Simulation summary

Ga8Te2Se5S (#1), Bi dopant on a Te site (BiTe) (site 2 of 2), on 1 of 4 sublattice sites; HSE06+D3(BJ); computed maximum gap around the Fermi energy 0.382 eV; computed energy gap between occupied and unoccupied states 0.000 eV
Ga2Te5 (I4/m), Nb substituting for Ga, 6.25% Nb; r2SCAN; computed maximum gap around the Fermi energy 0.665 eV; computed energy gap between occupied and unoccupied states 0.665 eV [measured: Ga2Te5 (I4/m): smallest direct gap 1.36 eV (film, optical absorption corrected for scattering)]
Hg2TeBr3 (#14); LDA; computed maximum gap around the Fermi energy 1.724 eV; computed energy gap between occupied and unoccupied states 1.724 eV [measured: band gap 2.03 eV (optical absorption edge)]
LaAgCdP2 (#156), neutral P monovacancy (VP) (next to 3 Ag, 1 Cd and 3 La), supercell of 45 atoms; SCAN+rVV10; computed maximum gap around the Fermi energy 0.990 eV; computed energy gap between occupied and unoccupied states 0.000 eV
K2CdAsH (P21/m), Ga substituting for Cd, 1 in 8; LDA; computed maximum gap around the Fermi energy 0.832 eV; computed energy gap between occupied and unoccupied states 0.000 eV
chalcopyrite cadmium germanium arsenide; rev-vdW-DF2; computed maximum gap around the Fermi energy 0.217 eV; computed energy gap between occupied and unoccupied states 0.217 eV [measured: band gap 0.53 eV]
Ba2OsInO6 (#225), Na dopant on a Ba site (NaBa), on 1 of 6 sublattice sites; HSEsol (remark: not the ground state); computed maximum gap around the Fermi energy 1.434 eV; computed energy gap between occupied and unoccupied states 0.000 eV; total magnetic moment per cell 8 μB; maximum site-projected spin moment 1.581 μB
PbCd5S2Se4 (#8), neutral S monovacancy (VS) (3-fold site), supercell of 36 atoms; r2SCAN; computed maximum gap around the Fermi energy 1.239 eV; computed energy gap between occupied and unoccupied states 1.239 eV
SrSc2O4 (Fd-3m); r2SCANh; computed maximum gap around the Fermi energy 5.004 eV; computed energy gap between occupied and unoccupied states 5.004 eV
Y7RuO12 (#1), intermediate defect pair; HSE06; computed maximum gap around the Fermi energy 2.379 eV; computed energy gap between occupied and unoccupied states 2.379 eV; total magnetic moment per cell 2 μB; maximum site-projected spin moment 0.766 μB
K2Na3AuO4 (C2/m); r2SCAN0; computed maximum gap around the Fermi energy 4.284 eV; computed energy gap between occupied and unoccupied states 4.284 eV
Pb7S3Se4 (#12), neutral antisite S on the Se sublattice (SSe) (site 2 of 2), supercell of 42 atoms; HSE06; computed maximum gap around the Fermi energy 0.814 eV; computed energy gap between occupied and unoccupied states 0.814 eV
barium nickelate (BaNiO3) (#186); HSE06; computed maximum gap around the Fermi energy 3.328 eV; computed energy gap between occupied and unoccupied states 3.328 eV
indium nitride (InN); M05-2X; computed maximum gap around the Fermi energy 3.518 eV; computed energy gap between occupied and unoccupied states 3.518 eV [measured: band gap 0.7 eV (photoluminescence)]
beta-cristobalite SiO2 (I-42d), Ir substituting for Si, 1 in 16; HSE06 (remark: doubtful); computed maximum gap around the Fermi energy 2.839 eV [measured: undoped SiO2 (phase not stated): band gap 9.0 eV (300 K)]
Mg2GaPN4 (#31), As dopant on a N site (AsN) (site 3 of 3), on 1 of 16 sublattice sites; DD-PBE0; computed maximum gap around the Fermi energy 3.910 eV; computed energy gap between occupied and unoccupied states 3.910 eV